CsSbO2 (No. 15) by r²SCAN -> cell volume per atom 24.1 Å^3/atom
CaTi2N3 (Immm) by HSE -> cell volume per atom 11.7 Å^3/atom
platinum diantimonide (No. 225) by rev-vdW-DF2 -> cell volume per atom 24.8 Å^3/atom; vs experiment: PtSb2 (Pa-3): volume = 22.28 Å³/atom (diffraction)
CaCuGe (No. 129) by GGA-PBEsol -> cell volume per atom 19.4 Å^3/atom; vs experiment: CaCuGe (Pna21): volume = 19.46 Å³/atom (diffraction)
TiTa4 (No. 166) by EAM (force field) -> cell volume per atom 17.9 Å^3/atom
Rb2CdF2Cl2 (No. 139) by GGA-PBEsol -> cell volume per atom 23.4 Å^3/atom
PdNb2S4Se2 (No. 12) by HSE06+D3(BJ) -> cell volume per atom 18.7 Å^3/atom
ZrVC (No. 11) by HSE -> cell volume per atom 14.1 Å^3/atom
3R-tungsten(IV) sulfide by vdW-DF-cx -> cell volume per atom 17.6 Å^3/atom; vs experiment: volume = 17.74 Å³/atom (diffraction)
CaGaN (No. 123) by r²SCAN -> cell volume per atom 16.4 Å^3/atom; vs experiment: CaGaN (P4/nmm): volume = 16.05 Å³/atom (diffraction)
Hf2TiRu3Fe3Si3 (No. 44) by r²SCAN -> cell volume per atom 13.2 Å^3/atom
Sc2Pt3Al (No. 166) by r²SCAN+D3(BJ) -> cell volume per atom 16.6 Å^3/atom
titanium monoarsenide (No. 187) by TPSS -> cell volume per atom 17.5 Å^3/atom
magnesium antimonate (No. 12) by rMS-RPBEl -> cell volume per atom 12.9 Å^3/atom; vs experiment: MgSb2O6 (P42/mnm): volume = 10.97 Å³/atom (diffraction)
AlAsSiSe (No. 156) by SCAN+rVV10 -> cell volume per atom 24.0 Å^3/atom
ordered SrBr0.75Cl1.25 (No. 6) by GGA-PBEsol -> cell volume per atom 31.1 Å^3/atom
NiCu2 (No. 139) by optPBE-vdW -> cell volume per atom 11.7 Å^3/atom
ZrHfZn (No. 107) by HSE -> cell volume per atom 20.3 Å^3/atom
ordered GaTe0.5S0.5 (No. 160) by PET-MAD-S 1.6 (machine-learned potential) (remark: doubtful: it relaxed to a cell whose proportions differ from the given one's by over 8%) -> cell volume per atom 22.9 Å^3/atom
BaZrN2 (No. 122) by OFR2 -> cell volume per atom 19.0 Å^3/atom
ordered Zn0.25Cd0.75Te0.75Se0.25 (No. 160) by r²SCAN -> cell volume per atom 31.8 Å^3/atom
BaMg2AgZn (No. 107) by LDA -> cell volume per atom 24.3 Å^3/atom
ScBi2SbS6 (No. 1) by GGA-PBEsol -> cell volume per atom 25.4 Å^3/atom
Ta4Nb4MnFe (No. 65), +2.4% uniaxial deformation along [010] by MACE-MPA-0 (machine-learned potential) -> cell volume per atom 16.9 Å^3/atom